Computed values

Sr₄Ir₄AlCdSi₂ (I4mm) by DFT (r2SCAN) → frequency of the lowest Γ-point optical mode (negative values denote imaginary frequencies) 76.97 1/cm
WRu₂Ga (Fm3̄m) by DFT (r2SCAN) → calculated density 13.33 g/cm³, average nearest-neighbor distance 2.642 angstrom, cell parameter a 6.101 angstrom, mean distance between the gallium site and the 8 closest atoms 2.642 angstrom
Cs₂GeCl₅Br (I4mm) by HISS → B0 10 GPa
AlRh (I41/amd) by DFT (r2SCAN) → (ρλ)_ab 7.660 10⁻¹⁶ Ω m², ρ0 × λ (∥ c) 7.751 10⁻¹⁶ Ω m²
4Hb-TaS₂, -1% equibiaxial strain in (0001) by optB88-vdW → volume 19.2 Å³ per atom; vs expt.: unstrained TaS2 (Fmm2): volume 35.06 Å³/atom (diffraction)
MgCd₃Hg₂S₆ (P3m1) by B3LYP → computed Eg^dir 1.501 eV
Tl4AgBr3I2 (C2/m) by DFT-PBEsol (remark: without LO-TO splitting) → top zone-centre optical mode 126 1/cm
In₂Al₂NSb₃ (P3m1) by DFT-PBEsol → electronic DOS in a window of about ±0.2 eV centered on the Fermi energy 0.163 states/eV per atom
Ga₇AlN₅As₃ (P3m1) by hybrid DFT (HSE06) → E_form -0.24 eV atom⁻¹
Ca3PBr3 (Pm-3m) by DFT-PBEsol → static relative permittivity 11.3
NbV2Mo (F-43m) by DFT-PBEsol → frequency of the lowest Γ-point optical mode (negative values denote imaginary frequencies) 208.8 1/cm, electron-phonon mass enhancement parameter λ 0.795, electron mean free path at 300 K 3.520 nm
RaAl2Br6 (R3) by rev-vdW-DF2 → volume 36.4 Å³ per atom
W₃NbC₄ (Amm2) by DFT-PBEsol → volume 10.5 Å³ per atom
Ni₃Pd (Pm3̄m), lattice parameters set to Ni₃Fe values by DFT-PBEsol → frequency of the lowest Γ-point optical mode (negative values denote imaginary frequencies) 202.5 1/cm
Ge₂Sn₄SiC (Amm2), under uniaxial strain of -1.6% in the [100] direction by DFT (r2SCAN) → frequency of the lowest Γ-point optical mode (negative values denote imaginary frequencies) 47.19 1/cm
In₂GaTe₃ (P3̄m1), +2% equibiaxial strain in (0001) by PET-MAD-S 1.6 (machine-learned potential) → strain-induced change in total energy 3.976 meV per atom, half-trace of the in-plane stress tensor (compression negative) 1.098 GPa
Cs₂La₂SSe₃ (P3m1), +1.5% equibiaxial strain in (0001) by r2SCAN+D3(BJ) → volume 35.5 Å³ per atom
Be₂Mg₃Se₅ (R3m) by DFT-PBEsol → elastic stiffness constant C13 35.60 GPa, elastic stiffness constant C33 119.5 GPa, elastic stiffness constant C44 12.01 GPa, Poisson's ratio from the Hill-averaged bulk and shear moduli 0.345, vL (polycrystal) 4.731 km s⁻¹, polycrystalline transverse sound velocity 2.299 km s⁻¹
LiThNTe (R-3m) by DFT (r2SCAN) → E_form -1.66 eV atom⁻¹
SrMg2Sb2O8 (R-3) by DFT-PBEsol → B0 62 GPa
Ta₂VC (P6₃/mmc) by r2SCAN+D3(BJ) → E_form -0.26 eV atom⁻¹
Pb₇SnSe₈ (P4/mmm), lattice parameters set to Pb₇SnS₈ values by DFT (r2SCAN) → average nearest-neighbor distance 2.969 angstrom, mean distance between the selenium site and the 6 closest atoms 2.981 angstrom
MgMn₂O₈ (P3̄m1) by optB86b-vdW+U (remark: doubtful) → direction-averaged hole mass mh (harmonic mean) 2.523 m_e
MgCu6In (P-6m2) by hybrid DFT (HSE06) → electronic DOS in a window of about ±0.2 eV centered on the Fermi energy 0.292 states/eV per atom
Hf₂GaN (R3m), at a pressure of 10 GPa by OFR2 → electronic DOS in a window of about ±0.2 eV centered on the Fermi energy 0.326 states/eV per atom, mean Fermi speed 5.360 10⁵ m/s
CuAuF4 (C2/m) by rVV10 (remark: doubtful: two programs disagree under rVV10) → largest local magnetic moment (spin contribution) 0.544 Bohr magnetons, mixing enthalpy with respect to Cmce AuF₂ and Cmce CuF₂ -0.672 meV per atom
Hg₃ZnTe₄ (Pm), under uniaxial strain of -3.6% in the [100] direction by GAM → frequency of the lowest Γ-point optical mode (negative values denote imaginary frequencies) 14.65 1/cm
InLaTe2 (R3m) by vdW-DF2 (remark: without LO-TO splitting) → top zone-centre optical mode 127 1/cm
MoRu₂Ni (P6̄m2) by hybrid DFT (HSE06) → frequency of the lowest Γ-point optical mode (negative values denote imaginary frequencies) 110.0 1/cm
SrCa₂F₆ (P3̄1m), +1.6% equibiaxial strain in (0001) by hybrid DFT (HSE06) → perpendicular strain ε⊥ along the (0001) normal -2.810 %
Ba₂SrY (Cmmm) by DFT-PBEsol (remark: without LO-TO splitting) → top zone-centre optical mode 105 1/cm
Zn₈SeTe₇ (P3m1), (101̄0) in-plane biaxial strain of -3%, no out-of-plane cell relaxation by Stillinger-Weber (force field) → frequency of the lowest Γ-point optical mode (negative values denote imaginary frequencies) 24.90 1/cm